First-principles data

When B substituting for C in rock-salt HfC (Fm-3m) (1 in 16) is calculated with PET-MAD-S 1.6 (machine-learned potential), the substitution energy is 1.44 eV.
When the (100) face of PbCd2S3 (Imm2) (6.3 Å slab) is calculated with PBEsol, the surface energy is 0.32 J/m².
When the (001) face of Co3Al4 (C2/m) (13.5 Å slab) is calculated with MEAM (force field), the surface energy is 1.50 J/m².
We ran PBEsol on the (0001) surface of corundum-type In2O3 (R-3c) (9.7 Å film) and found that its surface energy is 1.20 J/m².
When the (11-20) surface of InBPSb (P3m1) (3.9 Å film) is calculated with PBEsol, the mean distance to the nearest neighbour is 2.111 Å, the distance between the film's outermost nuclei is 2.505 Å and the shortest distance between two atoms is 1.869 Å.
We ran LDA on the (101) surface of Mg4SiGe (P4/mmm) (10.9 Å film) and found that its calculated smallest direct gap is 0.469 eV.
When the (001) face of chlorargyrite (silver(I) chloride) (8.4 Å slab) is calculated with LDA (remark: doubtful: it includes the strain energy of another functional's geometry), the surface energy is 0.40 J/m².
We ran PBE on SnSi3C4 (Cm) and found that its density of states within about 0.4 eV of the Fermi level is 0.233 states/eV per atom.
When a Ni_Al center in GaAlPSb (Cm) (-1.5% biaxial strain in the (10-10) plane (indexed on the ordered cell), 1 in 9) is calculated with LDA (remark: doubtful), the net spin moment of the cell is 0.058 μB and the largest spin moment on one atom is 0.034 μB.
We ran PBEsol on a (111) slab of Ni (nickel) (thickness of about 10 Å, with substitution of the outermost Ni by Au) and found that its calculated band gap is 0.00 eV.
When the (11-20) face of NaAlSSe (R3m) (9.0 Å slab) is calculated with PET-OMAD-S (machine-learned potential), the surface energy is 0.51 J/m².
When the (001) face of monoclinic zirconium oxide (8.0 Å slab) is calculated with PBE, the ionization energy is 7.11 eV.
We ran vdW-DF on the (11-20) face of B2NP (R3m) (4.3 Å slab) and found that its work function is 5.57 eV.
We ran PBE on a sheet of FeSe (remark: doubtful) and found that its work function is 4.40 eV.
When the (100) face of MoSi2-type Cr2Al (7.3 Å slab) is calculated with RPBE (remark: doubtful), the density of states within about 0.2 eV of the Fermi level is 1.228 states/eV per atom.
We ran PBE on PtNiSi2 (Pmn21) and found that its lattice constant a is 3.499 Å, its lattice constant b is 5.421 Å and its lattice constant c is 5.856 Å.
We ran PBE on C15 NbCo2 (Fd-3m) and found that its density of states within about 0.4 eV of the Fermi level is 1.591 states/eV per atom, its spin polarisation near the Fermi level is -5.32 % and its largest spin moment on one atom is 0.218 μB.
When the (001) face of HfZr2N3 (I4/mmm) (6.8 Å slab) is calculated with PET-OMat-S (machine-learned potential), the surface energy is 1.19 J/m².
When BN (hexagonal, P63/mmc) is measured, the band gap is 6.4 eV (approximate). When wurtzite boron nitride is calculated with r2SCAN+D3(BJ), the calculated widest gap near the Fermi level is 5.709 eV and the calculated gap between filled and empty levels is 5.709 eV.
When Ba substituting for K in KO4Br (I41/a) (1 in 4) is calculated with PBEsol, the net spin moment of the cell is 0.997 μB and the largest spin moment on one atom is 0.308 μB.
When CoRh2Ir (Pmm2) is calculated with PBE, the magnetic moment is 0.71 μB per atom.
We ran AM05 on the (010) face of GaAl2As2P (Cm) (6.0 Å slab) and found that its calculated band gap is 0.36 eV.
We ran PBEsol on the (101) face of W2B (ditungsten boride) (I4/mcm) (5.4 Å slab) and found that its work function is 4.37 eV.
We ran r2SCAN on a 2D sheet of CuZnAsBr (R3m) (1L) (remark: doubtful) and found that its work function is 5.20 eV.
When a 2D sheet of ZrSiTe (zirconium silicon telluride) (P4/nmm) (2L) is calculated with rev-vdW-DF2 (remark: doubtful), the work function is 4.93 eV.
When a Bi_Pb center in PbSn2SSe2 (P3m1) (on 1 of 4 sublattice sites) is calculated with AM05 (remark: doubtful: it includes the strain energy of another functional's geometry), the substitution energy is 0.90 eV.
Experimentally, WSSe (alloy, P63/mmc) has an optical gap of 1.77 eV (1 layer, micro-photoluminescence peak). When a 2D sheet of WSSe (Cm) (2L) is calculated with optB88-vdW, the calculated smallest direct gap is 1.492 eV.
We ran PBE on LuTiB2O6 (R-3) and found that its density is 5.411 g/cm³, its mean distance to the nearest neighbour is 1.543 Å, its lattice constant a is 4.814 Å, its lattice constant c is 15.62 Å, its mean distance from Lu to its 6 nearest neighbours is 2.238 Å and its mean distance from Ti to its 6 nearest neighbours is 2.084 Å.
We ran PBEsol on a neutral H_i center in fcc titanium (36-atom supercell, elemental reference states) and found that its formation energy is -0.82 eV.
We ran MACE-MPA-0 (machine-learned potential) on a Sn_Si center (next to 4 Al, 2 In and 3 Mg) in MgInAl2Si2 (Pmn21) (on 1 of 8 sublattice sites) and found that its substitution energy is 0.11 eV.
When the (11-20) face of ordered In0.5Ga0.5Sb (P3m1) (4.5 Å slab) is calculated with PET-MAD-S 1.6 (machine-learned potential), the surface energy is 0.38 J/m².
We ran HSE06 on a sheet of BiSbTe3 and found that its ionization energy is 5.32 eV.